{"compound": "Sc2MoAl3", "space_group": "R-3m", "method": "r²SCAN", "elastic constant (C11) [GPa]": 199, "elastic constant (C12) [GPa]": 54.1, "elastic constant (C13) [GPa]": 70.6, "elastic constant (C33) [GPa]": 236, "elastic constant (C44) [GPa]": 85.7, "elastic constant (C14) [GPa]": 14.2}
{"compound": "C20H24CuN18O8", "space_group": "P-1", "method": "r2SCAN+rVV10", "elastic constant (C24) [GPa]": 0.4, "elastic constant (C25) [GPa]": 1.7, "elastic constant (C26) [GPa]": -0.3, "elastic constant (C34) [GPa]": -0.6, "elastic constant (C35) [GPa]": 0.2, "elastic constant (C36) [GPa]": -1.3}
{"compound": "ScMg4Pt5", "space_group": "P4/mmm", "method": "r²SCAN", "remark": "elastically unstable", "elastic constant (C11) [GPa]": 143, "elastic constant (C12) [GPa]": 155, "elastic constant (C13) [GPa]": 99.3, "elastic constant (C33) [GPa]": 239, "elastic constant (C44) [GPa]": 68.4, "elastic constant (C66) [GPa]": 87.4}
{"compound": "Mg3Rh2PtIn3", "space_group": "P-62m", "method": "r²SCAN", "elastic constant (C11) [GPa]": 176, "elastic constant (C12) [GPa]": 88.7, "elastic constant (C13) [GPa]": 81.2, "elastic constant (C33) [GPa]": 118, "elastic constant (C44) [GPa]": 47.5}
{"compound": "BaAl2Ti2O8", "space_group": "P-3", "method": "r²SCAN", "elastic constant (C11) [GPa]": 133, "elastic constant (C12) [GPa]": 64.4, "elastic constant (C13) [GPa]": 52.1, "elastic constant (C33) [GPa]": 102, "elastic constant (C44) [GPa]": 24.1, "elastic constant (C14) [GPa]": 3.1}
{"compound": "NaMnSb", "space_group": "P4/nmm", "method": "r²SCAN", "elastic constant (C11) [GPa]": 74.3, "elastic constant (C12) [GPa]": 6.0, "elastic constant (C13) [GPa]": 18.4, "elastic constant (C33) [GPa]": 55.8, "elastic constant (C44) [GPa]": 17.5, "elastic constant (C66) [GPa]": 18.1}
{"compound": "MgGaCrS4", "space_group": "Imma", "method": "r²SCAN", "elastic constant (C44) [GPa]": 51.4, "elastic constant (C55) [GPa]": 53.3, "elastic constant (C66) [GPa]": 19.0}
{"compound": "Y3NiAl5", "space_group": "P-62m", "method": "r²SCAN", "elastic constant (C11) [GPa]": 158, "elastic constant (C12) [GPa]": 45.3, "elastic constant (C13) [GPa]": 56.8, "elastic constant (C33) [GPa]": 147, "elastic constant (C44) [GPa]": 91.2}
{"compound": "Ba5TiN4F2", "space_group": "Amm2", "method": "r²SCAN", "elastic constant (C11) [GPa]": 94.4, "elastic constant (C12) [GPa]": 50.9, "elastic constant (C13) [GPa]": 38.6, "elastic constant (C22) [GPa]": 80.4, "elastic constant (C23) [GPa]": 38.4, "elastic constant (C33) [GPa]": 121}
{"compound": "Y4Pt3Cu", "space_group": "Pmm2", "method": "r²SCAN", "elastic constant (C11) [GPa]": 123, "elastic constant (C12) [GPa]": 85.2, "elastic constant (C13) [GPa]": 68.8, "elastic constant (C22) [GPa]": 136, "elastic constant (C23) [GPa]": 90.2, "elastic constant (C33) [GPa]": 148}
{"compound": "Zn3BeTe4", "space_group": "I-42m", "method": "r2SCAN+rVV10", "elastic constant (C11) [GPa]": 79.9, "elastic constant (C12) [GPa]": 41.7, "elastic constant (C13) [GPa]": 41.7, "elastic constant (C33) [GPa]": 79.3, "elastic constant (C44) [GPa]": 37.7, "elastic constant (C66) [GPa]": 37.9}
{"compound": "SbAs2", "space_group": "C2/m", "method": "r2SCAN+rVV10", "elastic constant (C44) [GPa]": 10.5, "elastic constant (C55) [GPa]": 30.0, "elastic constant (C66) [GPa]": 54.4, "elastic constant (C15) [GPa]": -10.3, "elastic constant (C25) [GPa]": 3.1, "elastic constant (C35) [GPa]": -32.0}
{"compound": "Mg2In4Bi3", "space_group": "P-1", "method": "r2SCAN+rVV10", "elastic constant (C11) [GPa]": 52.6, "elastic constant (C12) [GPa]": 34.5, "elastic constant (C13) [GPa]": 35.9, "elastic constant (C22) [GPa]": 57.3, "elastic constant (C23) [GPa]": 32.2, "elastic constant (C33) [GPa]": 51.0}
{"compound": "Nb3C", "space_group": "Pmmn", "method": "r²SCAN", "elastic constant (C11) [GPa]": 339, "elastic constant (C12) [GPa]": 139, "elastic constant (C13) [GPa]": 140, "elastic constant (C22) [GPa]": 332, "elastic constant (C23) [GPa]": 128, "elastic constant (C33) [GPa]": 367}
{"compound": "YBi3Se6", "space_group": "P2_1/m", "method": "r2SCAN+rVV10", "elastic constant (C46) [GPa]": 3.8}
{"compound": "FeNi9Zn2", "space_group": "P4/mmm", "method": "r²SCAN", "elastic constant (C11) [GPa]": 259, "elastic constant (C12) [GPa]": 166, "elastic constant (C13) [GPa]": 167, "elastic constant (C33) [GPa]": 256, "elastic constant (C44) [GPa]": 131, "elastic constant (C66) [GPa]": 132}
{"compound": "Ti4Fe2Ga5", "space_group": "P2/m", "method": "r²SCAN", "elastic constant (C46) [GPa]": 1.6}
{"compound": "YNbAl", "space_group": "P4/nmm", "method": "r²SCAN", "remark": "elastically unstable", "elastic constant (C11) [GPa]": 95.1, "elastic constant (C12) [GPa]": 101, "elastic constant (C13) [GPa]": 49.0, "elastic constant (C33) [GPa]": 134, "elastic constant (C44) [GPa]": 46.4, "elastic constant (C66) [GPa]": 77.0}
{"compound": "MgRh2RuO6", "space_group": "R3", "method": "r²SCAN", "elastic constant (C15) [GPa]": -7.3}
{"compound": "La4Bi2AsP", "space_group": "P2/m", "method": "r2SCAN+rVV10", "elastic constant (C46) [GPa]": 17.8}
{"compound": "Ni3(O2)4", "space_group": "R-3", "method": "r2SCAN+U", "elastic constant (C11) [GPa]": 231, "elastic constant (C12) [GPa]": 85.2, "elastic constant (C13) [GPa]": 72.1, "elastic constant (C33) [GPa]": 195, "elastic constant (C44) [GPa]": 85.8, "elastic constant (C14) [GPa]": 20.5}
{"compound": "LiBaF3", "space_group": "Pm-3m", "observed": "C11 130 GPa, C12 46.5 GPa, C44 48.7 GPa", "method": "r²SCAN", "elastic constant (C11) [GPa]": 141, "elastic constant (C12) [GPa]": 49.8, "elastic constant (C44) [GPa]": 51.9}
{"compound": "Zr3Te4", "space_group": "P6_3/m", "method": "r2SCAN+rVV10", "elastic constant (C11) [GPa]": 79.4, "elastic constant (C12) [GPa]": 32.3, "elastic constant (C13) [GPa]": 34.2, "elastic constant (C33) [GPa]": 93.2, "elastic constant (C44) [GPa]": 43.7}
{"compound": "Pd6Pt2Sn", "space_group": "C2/m", "method": "r²SCAN", "elastic constant (C44) [GPa]": 62.1, "elastic constant (C55) [GPa]": 84.3, "elastic constant (C66) [GPa]": 78.4, "elastic constant (C15) [GPa]": -2.1, "elastic constant (C25) [GPa]": -0.4, "elastic constant (C35) [GPa]": 1.2}
{"compound": "Rb3VCl6", "space_group": "C2/c", "method": "r2SCAN+U+rVV10", "elastic constant (C44) [GPa]": 11.2, "elastic constant (C55) [GPa]": 10.9, "elastic constant (C66) [GPa]": 10.1, "elastic constant (C15) [GPa]": -0.3, "elastic constant (C25) [GPa]": 1.1, "elastic constant (C35) [GPa]": 1.2}
{"compound": "Ti2Rh3Sn", "space_group": "P-3m1", "method": "r²SCAN", "remark": "elastically unstable", "elastic constant (C11) [GPa]": 278, "elastic constant (C12) [GPa]": 179, "elastic constant (C13) [GPa]": 135, "elastic constant (C33) [GPa]": 237, "elastic constant (C44) [GPa]": 9.6, "elastic constant (C14) [GPa]": 45.1}
{"compound": "NiVO4", "space_group": "Cm", "method": "r2SCAN+U", "elastic constant (C44) [GPa]": 47.3, "elastic constant (C55) [GPa]": 83.1, "elastic constant (C66) [GPa]": 52.3, "elastic constant (C15) [GPa]": -59.8, "elastic constant (C25) [GPa]": -28.8, "elastic constant (C35) [GPa]": -73.1}
{"compound": "In2Sn5", "space_group": "R-3m", "method": "r²SCAN", "remark": "elastically unstable", "elastic constant (C11) [GPa]": 53.9, "elastic constant (C12) [GPa]": 45.1, "elastic constant (C13) [GPa]": 31.9, "elastic constant (C33) [GPa]": 46.9, "elastic constant (C44) [GPa]": -2.2, "elastic constant (C14) [GPa]": 7.8}
{"compound": "VCrAs2", "space_group": "Pmc2_1", "method": "r²SCAN", "elastic constant (C11) [GPa]": 167, "elastic constant (C12) [GPa]": 47.7, "elastic constant (C13) [GPa]": 59.5, "elastic constant (C22) [GPa]": 173, "elastic constant (C23) [GPa]": 64.0, "elastic constant (C33) [GPa]": 173}
{"compound": "GdScO3", "space_group": "Pnma", "method": "r²SCAN", "elastic constant (C44) [GPa]": 85.9, "elastic constant (C55) [GPa]": 85.4, "elastic constant (C66) [GPa]": 106}
{"compound": "Sc2Se2S", "space_group": "Immm", "method": "r²SCAN", "elastic constant (C11) [GPa]": 144, "elastic constant (C12) [GPa]": 24.1, "elastic constant (C13) [GPa]": 24.1, "elastic constant (C22) [GPa]": 159, "elastic constant (C23) [GPa]": 24.9, "elastic constant (C33) [GPa]": 78.8}
{"compound": "Rb2CoS2", "space_group": "Ibam", "method": "r2SCAN+rVV10", "elastic constant (C44) [GPa]": 3.0, "elastic constant (C55) [GPa]": 14.0, "elastic constant (C66) [GPa]": 6.9}